1. monoclinic Au$_5$In$_2$ (space group No. 15), (100) face, film 13.1 angstroms in thickness: HISS (remark: doubtful) D(E) averaged from about 0.2 eV below to about 0.2 eV above E$_F$ 0.271 states/eV per atom
2. cubic NaTl$_2$AlF$_6$ (space group No. 225), Zn replacing Tl (Zn$_\text{Tl}$), 1-in-8 replacement: DD-RSH-CAM (remark: doubtful) calculated width of the largest electronic gap close to E$_F$ 3.604 eV
3. TiO$_2$-II: PBEsol volume per atom 10.1 Å3/atom; vs measured: TiO2 (P42/mnm): volume 10.41 Å³/atom (diffraction)
4. Sn2Ge3SeTe4 (space group R3m): PBEsol C33 54.08 GPa, C44 36.81 GPa, ν$_{VRH}$ 0.226, polycrystalline longitudinal elastic wave velocity v$_l$ 3.582 km/s, aggregate shear-wave velocity V$_S$ 2.131 km/s, Debye temperature from elastic wave velocities 233.6 K
5. Mg$_2$Sc$_3$Pd$_4$, (0001)-oriented slab, ~9 Å thick, indexed on the ordered crystal's axes, outermost Sc replaced by Zr: SOGGA WF 2.73 eV
6. IrBiSb (space group P-1): LDA calculated gap between the highest occupied and lowest unoccupied levels 0.035 eV
7. tetragonal CuAl$_2$O$_4$ (space group No. 141), Au replacing Cu (Au$_\text{Cu}$), 1-in-4 replacement: HSEsol net magnetic moment of the simulation cell (spin only) 4 Bohr magnetons, maximum spin magnetic moment on a single atom 0.829 Bohr magnetons
8. monoclinic ZrTaC (space group No. 12), (110) face, film 6.1 angstroms in thickness: r2SCAN+SOC WF 2.93 eV
9. BaCuMnSe3 (space group Cmcm), (110) surface, 11.4 Å film: PBEsol surface energy per unit area 0.38 J m-2
10. Fe5Pt2Pd2Ni (space group P4mm), (110) surface, 5.6 Å film: HSE06 (remark: doubtful: it includes the strain energy of another functional's geometry) surface energy per unit area 1.80 J m-2
11. Y$_8$Ag$_2$Ga, (100)-oriented slab, ~8 Å thick, indexed on the ordered crystal's axes, outermost Ag replaced by Cd: PBEsol WF 3.48 eV
12. cubic ZrV$_2$O$_7$ (space group No. 205), Ir replacing Zr (Ir$_\text{Zr}$), 1-in-4 replacement: optB88-vdW (remark: doubtful: it includes the strain energy of another functional's geometry) substitution energy E$_{sub}$ 9.33 eV
13. rhombohedral CoPdPt$_2$Se$_6$ (space group No. 148): rVV10 D(E) averaged from about 0.4 eV below to about 0.4 eV above E$_F$ 0.452 states/eV per atom
14. Ta2CuAl5 (space group P4/mmm), Mn substituting for Cu, 1 in 4: MACE-MPA-0 (machine-learned potential) substitution energy E$_{sub}$ 0.41 eV
15. monoclinic AuInTe$_2$ (space group No. 4): PET-MAD-S 1.6+D3(BJ) (machine-learned potential) (remark: without LO-TO splitting) highest-frequency Γ mode without LO–TO splitting 178 cm⁻¹
16. orthorhombic KNOF$_2$ (space group No. 62): r2SCAN a-axis lattice constant 6.901 Å, cell length b 6.244 Å, unit-cell parameter c 7.194 Å, crystallographic density D$_x$ 2.295 g/cc, nearest-neighbor distance averaged over all atoms 1.750 Å, minimum distance between any two atoms 1.129 Å
17. Er1 Ru2 Si2 (space group I4/mmm, No. 139): r2SCAN+SOC D(E) averaged from about 0.2 eV below to about 0.2 eV above E$_F$ 0.906 states/eV per atom, maximum spin magnetic moment on a single atom 2.768 Bohr magnetons, magnitude of the largest atomic orbital magnetic moment 1.055 Bohr magnetons; vs measured: ordered moment 6.6 μB (for Er)
18. cubic NaCdP (space group No. 216): PBEsol polycrystalline longitudinal elastic wave velocity v$_l$ 4.567 km/s, aggregate shear-wave velocity V$_S$ 2.612 km/s, Debye temperature from elastic wave velocities 312.6 K
19. tetragonal Fe$_8$Ga (space group No. 139), neutral Ga-on-Fe antisite defect (Ga$_\text{Fe}$) (14-fold site), supercell of 27 atoms: r2SCAN D(E) averaged from about 0.4 eV below to about 0.4 eV above E$_F$ 0.595 states/eV per atom, DOS spin polarization near E$_F$ -43.13 %, net magnetic moment of the simulation cell (spin only) 59.86 Bohr magnetons, maximum spin magnetic moment on a single atom 2.806 Bohr magnetons
20. monoclinic Au (space group No. 12): r2SCAN a-axis lattice constant 5.004 Å, cell length b 2.896 Å, unit-cell parameter c 7.468 Å
21. monoclinic AlICl$_6$ (space group No. 4): PBEsol+D3 calculated width of the largest electronic gap close to E$_F$ 2.074 eV, calculated gap between the highest occupied and lowest unoccupied levels 2.074 eV
22. hexagonal ScCuIn (space group No. 194), (11$\bar{2}$0) face, film 4.5 angstroms in thickness: r2SCAN surface energy per unit area 1.32 J m-2
23. β′-MoO$_3$ (space group No. 14), Co replacing Mo (Co$_\text{Mo}$) (site 1 of 2), 1-in-8 replacement: PBEsol (remark: doubtful: the cell isn't fully relaxed) substitution energy E$_{sub}$ 7.92 eV
24. MoRh7 (space group Fm-3m), neutral C interstitial, 32-atom cell: HSE12 D(E) averaged from about 0.4 eV below to about 0.4 eV above E$_F$ 0.672 states/eV per atom
25. hexagonal Hf$_2$RuAl$_3$ (space group No. 194), (10$\bar{1}$0) face, film 9.0 angstroms in thickness: r2SCAN D(E) averaged from about 0.2 eV below to about 0.2 eV above E$_F$ 0.719 states/eV per atom
26. monoclinic Ba$_2$PtPd (space group No. 11), (010) face, film 4.6 angstroms in thickness: LAK (remark: doubtful: it includes the strain energy of another functional's geometry) surface energy per unit area 0.41 J m-2
27. cubic VPd$_3$ (space group No. 221), Al replacing Pd (Al$_\text{Pd}$), 1-in-24 replacement: PBEsol substitution energy E$_{sub}$ -0.97 eV
28. tetragonal Mg$_2$IrSi$_2$ (space group No. 127), (100) face, film 6.2 angstroms in thickness: HSE06 D(E) averaged from about 0.2 eV below to about 0.2 eV above E$_F$ 0.363 states/eV per atom
29. tetragonal Sc$_2$PdCu$_2$ (space group No. 139): HSE06 D(E) averaged from about 0.2 eV below to about 0.2 eV above E$_F$ 0.386 states/eV per atom
30. tetragonal CaRhSb$_2$ (space group No. 129): PET-OMat-S (machine-learned potential) C11 98.69 GPa, C12 37.22 GPa, C13 33.73 GPa, C33 70.23 GPa, C44 -49.40 GPa
31. tetragonal CaLa$_6$Te$_8$ (space group No. 139), neutral La monovacancy (V$_\text{La}$), pure-element reservoirs, 30-atom supercell: PET-OMAD-S (machine-learned potential) formation enthalpy 2.32 eV
32. orthorhombic SrLa$_5$In$_6$ (space group No. 71), neutral Sr-on-La antisite defect (Sr$_\text{La}$) (site 2 of 3), supercell of 24 atoms: r2SCAN+SOC D(E) averaged from about 0.4 eV below to about 0.4 eV above E$_F$ 0.640 states/eV per atom